Q: What does PET-OMat-S (machine-learned potential) give for cubic diamond (C) (12 GPa)?
A: The volume is 5.6 Å³ per atom.
As measured, C (Fd-3m) at ambient pressure has a volume of 5.67 Å³/atom (303 K, diffraction).

Task: estimate the PBE result for rock-salt ScSb.
Answer: volume 25.4 Å³ per atom
In experiments on ScSb (Fm-3m), the volume is 24.87 Å³/atom (diffraction).

Task: estimate the PET-MAD-S 1.6 (machine-learned potential) result for α-KHF₂ (space group I4/mcm).
Answer: volume 13.3 Å³ per atom
Experimentally, it has a volume of 13.68 Å³/atom (diffraction).

Task: estimate the r2SCAN result for C2 Ca1 (space group I4/mmm) (biaxial ε∥ = +2.4%, (100) plane).
Answer: volume 16.6 Å³ per atom
Experiment gives unstrained C2 Ca1 (P-1) a volume of 16.32 Å³/atom (diffraction).

Q: What does PBE give for rock-salt MgS (5 GPa)?
A: The volume is 17.2 Å³ per atom.
Experimentally, MgS (Fm-3m) at ambient pressure has a volume of 17.61 Å³/atom (diffraction).

Task: estimate the PBEsol result for Si.
Answer: volume 20.0 Å³ per atom
Experiment gives it a volume of 20.02 Å³/atom (298 K, diffraction).

Q: What does PET-MAD-S 1.6 (machine-learned potential) give for Ba2 Cl1 Cu1 O2 (space group R3̄m) (ε_[0001] = +0.5%, uniaxial)?
A: The volume is 25.2 Å³ per atom.
Measurements on unstrained Ba2 Cl1 Cu1 O2 (R-3m) find a volume of 24.99 Å³/atom (diffraction).

Q: What does PET-MAD-S 1.6 (machine-learned potential) give for Cu3Au-type Pt₃Sn (biaxial ε∥ = +2%, (001) plane)?
A: The volume is 16.4 Å³ per atom.
Experiment gives unstrained Pt3Sn (Pm-3m) a volume of 16.00 Å³/atom (diffraction).

Task: estimate the PBEsol result for hcp Y.
Answer: volume 31.3 Å³ per atom
Measurements on it find a volume of 33.01 Å³/atom (diffraction).

Task: estimate the PBE result for CuAu-I-type GaSb₀.₅As₀.₅.
Answer: volume 26.9 Å³ per atom

Q: What does MS2 give for tetragonal ZnF₂?
A: The volume is 11.7 Å³ per atom.
Measurements on ZnF2 (P42/mnm) find a volume of 11.56 Å³/atom (293 K, diffraction).

Q: What does r2SCAN give for MgGeP2 (space group R-3m)?
A: The volume is 17.7 Å³ per atom.

Q: What does PBEsol give for ε-TiH₂?
A: The volume is 7.0 Å³ per atom.
Experiment gives TiH2 (I4/mmm) a volume of 7.25 Å³/atom (diffraction).

Q: What does RPBE give for cubic spinel Zn₂SiO₄?
A: The volume is 10.3 Å³ per atom.
Experiment gives Zn2SiO4 (R-3) a volume of 12.42 Å³/atom (diffraction).

Q: What does PBEsol give for Ca1 Sb2 Zn2 (space group P3̄m1) (3 GPa)?
A: The volume is 23.5 Å³ per atom.
In the lab, Ca1 Sb2 Zn2 (P-3m1) at ambient pressure shows a volume of 25.50 Å³/atom (diffraction).

Task: estimate the SCAN result for fluorite-type SrF₂ (5 GPa).
Answer: volume 15.2 Å³ per atom
As measured, SrF2 (Fm-3m) at ambient pressure has a volume of 16.26 Å³/atom (diffraction).